DFT results

| Compound | Symmetry | Theory | Remark | Result | experiment |
|---|---|---|---|---|---|
| HgZn2S3 | P3m1, no. 156 | PET-OMAD-S (machine-learned potential) | without LO-TO splitting | highest zone-center phonon 332 cm-1 | - |
| NaInS2 | C2/m, no. 12 | PBEsol | - | lattice constant a 6.580 Å; lattice constant b 3.801 Å; lattice constant c 6.983 Å; density 4.045 g/cm³; mean distance to the nearest neighbour 2.693 Å; mean distance from S to its 6 nearest neighbours 2.754 Å | - |
| InGaN2 | P-4m2, no. 115 | PBE | - | calculated band gap 0.35 eV | In0.5Ga0.5N (alloy, wurtzite, P63mc): band gap 1.75 eV (film, 295 K, optical absorption) |
| Sb2AlP3 | I-4m2, no. 119 | PET-OMat-S (machine-learned potential) | - | elastic constant C44 3.83 GPa; Poisson's ratio (Hill average) 0.404 | - |
| inverse perovskite K3AuO | - | PBE | - | calculated smallest direct gap 0.576 eV | - |
| Al4Sb3As | P-43m | PBEsol | - | hole mass (harmonic mean over directions) 0.174 m_e; shear modulus (Hill average) 30.83 GPa; Young's modulus (Hill average) 78.46 GPa; highest zone-centre vibration of the computed cell 348.5 cm⁻¹; energy of mixing from AlAs and AlSb in the F-43m structure 22.98 meV/atom; Poisson's ratio (Hill average) 0.273 | - |
| HfMoN2 | P-6m2, no. 187 | PBEsol | - | elastic constant C13 224.1 GPa; elastic constant C33 496.8 GPa; elastic constant C44 118.1 GPa; Drude plasma energy (mean over directions) 4.046 eV; Drude plasma energy (in the basal plane) 4.237 eV; Drude plasma energy (along c) 3.633 eV | - |
| vacancy-ordered double perovskite Cs2WCl6 | - | PBE | - | density of states within about 0.2 eV of the Fermi level 1.483 states/eV per atom | - |